Computed values

Ir<sub>3</sub>Zr<sub>2</sub>Li<sub>3</sub>B in No. 160 was studied in DFT (PBEsol), where its volume equals 13.8 Å³ per atom.

ZrCu in No. 63 (biaxially strained by -3% in the (100) plane) was studied in DFT (PBEsol), where its volume equals 16.6 Å³ per atom.

In the lab, Mo2N (I41/amd) shows a volume of 11.76 Å³/atom (diffraction). Mo<sub>2</sub>N (dimolybdenum nitride) in No. 166 was studied in LAK, where its volume equals 12.4 Å³ per atom.

Within DFT (PBEsol), Cu6AsPO8 in P23 is found to have a volume of 10.9 Å³ per atom.

Within SevenNet-0 (machine-learned potential), Sn<sub>2</sub>MgO<sub>4</sub> in No. 160 is found to have a volume of 14.4 Å³ per atom.

PbSi<sub>2</sub> in No. 12 was studied in DFT (PBE), where its volume equals 26.5 Å³ per atom.

Within DFT (PBE), Ru<sub>2</sub>NbTi in No. 123 is found to have a volume of 15.2 Å³ per atom.

Within DFT (PBEsol), Pb<sub>2</sub>YNaO<sub>6</sub> in No. 123 (at a pressure of 4 GPa) is found to have a volume of 14.1 Å³ per atom.

When ZrO2 (P21/c) is measured, the volume is 11.88 Å³/atom (diffraction). rutile-type ZrO2 in P42/mnm was studied in BLYP, where its volume equals 13.5 Å³ per atom.

In3Al5P8 in P3m1 was studied in r2SCAN meta-GGA, where its volume equals 22.3 Å³ per atom.

Cd4SSe3 in R3m was studied in r2SCAN+D3(BJ)+SOC, where its volume equals 27.5 Å³ per atom.

Within GFN1-xTB (tight binding), Nb<sub>7</sub>Zr in No. 10 (remark: doubtful: it relaxed to a cell whose proportions differ from the given one's by over 8%) is found to have a volume of 20.4 Å³ per atom.